Calculated properties

CoCuSnBi (P3m1), (11-20) surface, 4.1 Å film
functional: hybrid DFT (HSE06)
remark: doubtful: it includes the strain energy of another functional's geometry
surface energy: 0.9 J m⁻²

Mg2La3In (C2/m), Tl substituting for In, 1 in 4
functional: SCAN+rVV10
remark: doubtful: it includes the strain energy of another functional's geometry
substitutional energy: 0.1 eV

Ag2F5 (C2/c, no. 15), (100) face, film thickness 13.5 Å
functional: DFT (PBEsol)
WF: 7.0 eV

Zr3C2Sn (P63/mmc, no. 194), neutral Va_Zr defect (6-fold site), 36-atom simulation cell, with respect to the elemental phases
functional: r²SCAN+SOC
remark: doubtful: it includes the strain energy of another functional's geometry
E_form: 7.1 eV

Ru5Pt (P-6m2), (11-20) surface, 4.1 Å film
functional: PET-OMAD-S (machine-learned potential)
surface energy: 3.2 J m⁻²

Ti3Si5C8 (Pm, no. 6), Ge_C defect (site 3 of 8), 1 of 16 replaced
functional: vdW-DF
theoretical widest band gap in the vicinity of the Fermi level: 0.349 eV
theoretical E_gap (HOMO-LUMO): 0.349 eV

MnFe3CoPd2Ni (C2/m)
functional: hybrid DFT (HSE06)
net spin moment: 2.1 μB per atom

Al2O3 (C2/c)
functional: DFT (PBEsol)
volume per atom: 12 A^3/atom
observed: Al2O3 (R-3c): volume 8.47 Å³/atom (diffraction)

Ru2Al3 (I4/mmm, no. 139), As_Ru defect, 25% As doping
functional: MS2
electronic DOS in a window of about ±0.4 eV centered on the Fermi energy: 0.218 states/eV per atom

TaNbMo2 (Cmm2), (010) surface, 4.6 Å film
functional: r²SCAN+SOC
remark: doubtful: it includes the strain energy of another functional's geometry
surface energy: 2.7 J m⁻²

SrSn2Te3 (Pmc21, no. 26), (110) face, film thickness 8.0 Å
functional: DFT (r2SCAN)
electron affinity χ: 3.4 eV

Ti4Mo (P21/m, no. 11)
functional: rev-vdW-DF2
electronic DOS in a window of about ±0.2 eV centered on the Fermi energy: 1.366 states/eV per atom

Au3Sn2 (Fdd2), (100) surface, 8.6 Å film
functional: PET-OMat-S (machine-learned potential)
surface energy: 0.4 J m⁻²

CuAu2Te4 (C2/m), (001) surface, 12.1 Å film
functional: PET-OMAD-S (machine-learned potential)
surface energy: 0.2 J m⁻²

HfTi4Al2C3 (R-3m, no. 166), neutral Al_C defect (next to 6 Ti), cell size N_atoms = 40
functional: DFT (PBEsol)
electronic DOS in a window of about ±0.4 eV centered on the Fermi energy: 0.399 states/eV per atom

Mg3La4Y (P4/mmm, no. 123), Sr_La defect (13-fold site), 1 of 16 replaced
functional: BEEF-vdW
electronic DOS in a window of about ±0.4 eV centered on the Fermi energy: 1.293 states/eV per atom